{"formula": "hexagonal TmAuGe", "sg": "P63mc, No. 186", "xc": "PBEsol+SOC", "electronic DOS in a window of about ±0.2 eV centered on the Fermi energy [states/eV per atom]": 3.053, "max. atomic spin moment m_s [μ_B]": 1.240, "maximum absolute site-resolved orbital moment m_orb [μ_B]": 2.364}
{"formula": "monoclinic V8CrMn", "sg": "C2/m, No. 12", "xc": "DFT (PBEsol)", "Θ_D (elastic) [K]": 372.0}
{"formula": "CuAu-type copper gallium ditelluride", "xc": "HSE06 hybrid DFT", "calculated E_g^dir [eV]": 0.741, "median of the optical transition energies [eV]": 4.535, "measured": "CuGaTe2 (chalcopyrite, I-42d): band gap 1.24 eV"}
{"formula": "rhombohedral VPt2S6", "sg": "R-3, No. 148", "case": "AFM stacking of FM (10-11) layers", "xc": "r²SCAN+rVV10", "max. atomic spin moment m_s [μ_B]": 1.179}
{"formula": "tetragonal SeO2Br2", "sg": "P4/mmm, No. 123", "xc": "DFT (PBEsol)", "V/N [Å³/atom]": 21.5}
{"formula": "rhombohedral Hg3Zn2S5", "sg": "R3m, No. 160", "xc": "optPBE-vdW", "formation energy from the elements [eV per atom]": -0.43}
{"formula": "trigonal zinc fluorotitanate", "sg": "P-31c, No. 163", "xc": "DFT-LDA", "Θ_D (elastic) [K]": 435.6}
{"formula": "tetragonal InRhCo2C", "sg": "P4/mmm, No. 123", "xc": "DFT-LDA", "electronic DOS in a window of about ±0.2 eV centered on the Fermi energy [states/eV per atom]": 0.499}
{"formula": "Cs5CoSeO2", "sg": "P4/mmm", "xc": "HSE06 hybrid DFT", "max. atomic spin moment m_s [μ_B]": 1.912}
{"formula": "Pd5AuCu8", "sg": "Amm2", "case": "at 10 GPa", "xc": "r2SCAN meta-GGA", "V/N [Å³/atom]": 12.5}
{"formula": "tetragonal RuPd4Zn5", "sg": "P4/mmm, No. 123", "xc": "PET-MAD-S 1.6 (machine-learned potential)", "V/N [Å³/atom]": 13.8}
{"formula": "tetragonal Ba2Zr2N5", "sg": "P4/mmm, No. 123", "case": "lattice parameters set to Ba2Zr2O5 values", "xc": "SevenNet-0 (machine-learned potential)", "bulk elastic modulus [GPa]": 115}
{"formula": "Mg4Cd3Se5Te2", "sg": "R3m", "xc": "SevenNet-l3i5 (machine-learned potential)", "frequency of the lowest Γ-point optical mode (negative values denote imaginary frequencies) [cm^-1]": 27.39}
{"formula": "hexagonal Pd3Co", "sg": "P63/mmc, No. 194", "case": "+1.5% (0001) biaxial strain", "xc": "r2SCAN meta-GGA", "electronic DOS in a window of about ±0.2 eV centered on the Fermi energy [states/eV per atom]": 1.103, "spin polarization ratio near the Fermi energy [%]": -77.48, "max. atomic spin moment m_s [μ_B]": 2.287, "measured": "unstrained Pd3Co (alloy, Fm-3m): ordered moment 2 μB (for Co, neutron diffuse scattering)"}
{"formula": "HfZrTaS6", "sg": "P3m1", "case": "at 1 GPa", "xc": "r²SCAN+D3(BJ)", "calculated band gap [eV]": 0.00}
{"formula": "tetragonal TiCoIrAl", "sg": "P4222, No. 93", "xc": "DFT (PBEsol)", "transverse acoustic velocity v_T in polycrystalline form [km/s]": 2.923, "Θ_D (elastic) [K]": 412.2}
{"formula": "monoclinic K2TiBr4I2", "sg": "C2/m, No. 12", "xc": "DFT-LDA", "formation energy from the elements [eV per atom]": -1.93}
{"formula": "Rb2Li2ZrS4", "sg": "C2", "xc": "mBEEF", "remark": "doubtful: it includes the strain energy of another functional's geometry", "formation energy from the elements [eV per atom]": -1.50}
{"formula": "Au3TaS3Te", "sg": "R3m", "xc": "r2SCAN meta-GGA", "formation energy from the elements [eV per atom]": -0.39}
{"formula": "tetragonal Pt5Ni4Co", "sg": "P4/mmm, No. 123", "xc": "MGGAC", "electronic DOS in a window of about ±0.2 eV centered on the Fermi energy [states/eV per atom]": 0.812, "spin polarization ratio near the Fermi energy [%]": -58.74, "max. atomic spin moment m_s [μ_B]": 2.191}
{"formula": "cubic CrMn2Pt", "sg": "Fm-3m, No. 225", "case": "lattice parameters set to CrMn2Co values", "xc": "vdW-DF-C09", "remark": "doubtful", "calculated band gap [eV]": 0.00}
{"formula": "D022 niobium trialuminide", "case": "+0.75% shear deformation between [100] and [001]", "xc": "WC", "electronic DOS in a window of about ±0.2 eV centered on the Fermi energy [states/eV per atom]": 0.164, "Fermi-surface average of v_F [10⁵ m/s]": 2.897}
{"formula": "tetragonal Gd3S2F4", "sg": "I4/mmm, No. 139", "case": "ε_[001] = -1.5%, uniaxial", "xc": "DFT (PBEsol)", "remark": "doubtful: the average over energy may be far from the value at the Fermi level itself, and can even change the other way", "electronic DOS in a window of about ±0.2 eV centered on the Fermi energy [states/eV per atom]": 2.526}
{"formula": "hexagonal Mg4Pd2GaAl", "sg": "P-62m, No. 189", "xc": "TPSS", "remark": "doubtful: it includes the strain energy of another functional's geometry", "energy per atom referenced to the P-6m2 atomic arrangement [meV/atom]": -2.176}